Simulation summary

P substituting for S (site 3 of 5) in a sheet of HfSn2S5Se (10% P) was studied in PBE (remark: doubtful), where its cell spin magnetic moment equals 0.333 μB and its maximum site-projected spin moment equals 0.137 μB. zincblende boron monophosphide [F4̄3m, #216] was studied in PBE, where its volume equals 11.7 Å3/atom. When it is measured, the volume is 11.77 Å³/atom (diffraction). Within LAK, AlAg [P4/mmm, #123] (remark: doubtful: it includes the strain energy of another functional's geometry) is found to have a mixing energy relative to Al and Ag in the Fm3̄m structure of 123.8 meV atom⁻¹. CoAuAl₃ [P3m1, #156] was studied in PET-OMat-S (machine-learned potential), where its arithmetic mean of the Voigt and Reuss shear moduli equals 67.32 GPa, its VRH-averaged elastic modulus E equals 170.8 GPa, its stiffness matrix element C11 equals 202.3 GPa, its stiffness matrix element C12 equals 83.04 GPa, its stiffness matrix element C13 equals 75.90 GPa and its stiffness matrix element C33 equals 231.9 GPa. the (101̄0) wurtzite indium monoarsenide surface (d_slab = 14.9 Å) was studied in HSE06+D3(BJ), where its electron affinity χ equals 4.16 eV. Experimentally, InAs (phase not stated) has an electron affinity of 4.9 eV (vacuum-cleaved surface). A neutral Si-on-C antisite in Si2CGe [Pmn21] (32-atom cell) was studied in PBE, where its electronic density of states near the Fermi level (within about 0.4 eV) equals 0.169 states/eV per atom. Within PBEsol, the (0001) alpha-quartz silicon(IV) oxide surface [P3₂21, #154] (d_slab = 5.5 Å) is found to have an E_vac − E_VBM of 8.28 eV. Experimentally, SiO2 (amorphous) has an ionisation energy of 9.4 eV. Neutral antisite P on the Al sublattice (PAl) in GaAlP₂ [R3m, #160] (vs. pure elements, 28 atoms/cell) was studied in rSCAN (remark: doubtful: it includes the strain energy of another functional's geometry), where its defect formation energy equals 3.61 eV.